With CAM-B3LYP, we obtain for wolframite TaInO4 a calculated bandgap of 8.5 eV. Calculations on InLaTeSe in Pm, no. 6 (on the lattice of LaAlTeSe) with M06-HF (remark: doubtful: a control may not isolate what it is meant to, or may not be quite as described) yield a calculated bandgap of 4.6 eV. With hybrid DFT (HSE06), we obtain for La4GeSi3 in Pmm2 (-0.75% biaxial strain in the (001) plane) a calculated bandgap of 0.0 eV. Calculations on SnPb2S3 in Amm2, no. 38 with hybrid DFT (HSE06) yield a calculated bandgap of 1.2 eV. With HISS, we obtain for Ni15CoFe4 in P4/mmm, no. 123 a calculated bandgap of 0.0 eV. Calculations on Cr2VTiN4 in Pmm2, no. 25 with mBEEF yield a calculated bandgap of 0.0 eV. Calculations on CaSe2 in Pna21, no. 33 with hybrid DFT (HSE06) yield a calculated bandgap of 2.3 eV. Calculations on Zn2Hg4Se5Te in P3m1, no. 156 with DFT (PBEsol) yield a calculated bandgap of 0.0 eV. Calculations on C4H12F4O2Se2Sn2 in P-1, no. 2 (at 1 GPa) with DD-r2SCANH yield a calculated bandgap of 6.2 eV. With hybrid DFT (HSE06), we obtain for Mo5Ge3 in I4/mcm (-2.25% uniaxial strain along [110], other dimensions held) a calculated bandgap of 0.0 eV. As measured, unstrained Mo5Ge3 (I4/mcm) has a band gap of 0 eV (metallic, no gap). With DD-PBE0, we obtain for SnO2 in P21/c, no. 14 a calculated bandgap of 2.3 eV. In experiments on SnO2 (tetragonal, P42/mnm), the band gap is 3.6 eV. Calculations on Hf2ScAs in Cmcm, no. 63 with r2SCAN+SOC yield a calculated bandgap of 0.0 eV. Calculations on BiCaSeS in R3m, no. 160 with BEEF-vdW yield a calculated bandgap of 0.0 eV. With DFT-LDA, we obtain for Pt2ZrSe3Te3 in P31m, no. 157 (on the lattice of TiPt2Se3Te3) a calculated bandgap of 0.0 eV. With DFT (r2SCAN), we obtain for Sn4CuLiScHf in Pmm2, no. 25 a calculated bandgap of 0.0 eV. With HSE12s, we obtain for PtNi4Pd4 in I4/mmm, no. 139 a calculated bandgap of 0.0 eV. With HISS, we obtain for Nb3TiS4Se4 in P3m1, no. 156 (at 4.5 GPa) a calculated bandgap of 0.0 eV. With rev-vdW-DF2, we obtain for beta-InSe (+1.2% shear strain between [1-100] and [11-20]) a calculated bandgap of 0.2 eV. In the lab, InSe (P63/mmc) shows a band gap of 1.34 eV (as the energy of the lowest free exciton, at 17 K, by optical absorption, on a single crystal). Calculations on CuMo4Ti5 in P4/mmm, no. 123 with MS1 yield a calculated bandgap of 0.0 eV. With hybrid DFT (HSE06), we obtain for Ga3AlLa4O12 in P-1, no. 2 a calculated bandgap of 5.8 eV. With GAM, we obtain for V2Ca2S3O3 in Fmm2, no. 42 (remark: not the ground state) a calculated bandgap of 0.0 eV. Calculations on VGdO4 in I41/amd, no. 141 (+0.5% uniaxial strain along [110]) with hybrid DFT (HSE06) yield a calculated bandgap of 4.4 eV. Calculations on Nb4MnCrB4 in P4/m with DFT (PBEsol) yield a calculated bandgap of 0.0 eV. Calculations on GeSiCSn in I212121 with WC yield a calculated bandgap of 0.4 eV.